Simulation summary

DFT (PBEsol) predicts that NaNCO (R3m) has a V/N of 14 Å^3/atom. As measured, it has a volume of 13.93 Å³/atom (diffraction). MACE-MPA-0 (machine-learned potential) predicts that hexagonal ordered Si$_{0.5}$Ge$_{0.5}$ (P$\bar{6}$m2, #187) (+1.2% (0001) biaxial strain) has a V/N of 22 Å^3/atom. AM05 gives hexagonal ScAuGe (P6$_3$mc, #186) a V/N of 18 Å^3/atom. In experiments on it, the volume is 18.34 Å³/atom (diffraction). DFT (PBEsol) gives tetragonal LiAlTe$_2$ (I$\bar{4}$2d, #122) a V/N of 30 Å^3/atom. PBE+D3(BJ) gives tetragonal ordered In$_{0.25}$Al$_{0.75}$P$_{0.5}$As$_{0.5}$ (P$\bar{4}$m2, #115) a V/N of 23 Å^3/atom. DFT (PBEsol) gives hexagonal VSi$_2$ a V/N of 12 Å^3/atom. When it is measured, the volume is 12.82 Å³/atom (diffraction). DFT (PBEsol) gives rock-salt HfN (+1% axial strain in the [001] direction) a V/N of 11 Å^3/atom. Experiment gives unstrained HfN (Fm-3m) a volume of 11.53 Å³/atom (diffraction). DFT (r2SCAN) gives cubic InTe (Fm$\bar{3}$m, #225) (external pressure of 6 GPa) a V/N of 27 Å^3/atom. Experimentally, InTe (Fm-3m) at ambient pressure has a volume of 29.22 Å³/atom (diffraction). PET-OMAD-S (machine-learned potential) predicts that cubic Mg$_2$Si has a V/N of 21 Å^3/atom. As measured, it has a volume of 21.34 Å³/atom (diffraction). DFT (PBEsol) predicts that scheelite-type BaMoO$_4$ (external pressure of 3 GPa) has a V/N of 16 Å^3/atom. Experimentally, BaMoO4 (I41/a) at ambient pressure has a volume of 16.67 Å³/atom (298 K, diffraction). DFT (PBEsol) predicts that GeSiC2 (P-4m2) (+2% biaxial strain in the (100) plane) has a V/N of 11 Å^3/atom. DFT-LDA gives CaAgTeF (P4/nmm) a V/N of 19 Å^3/atom.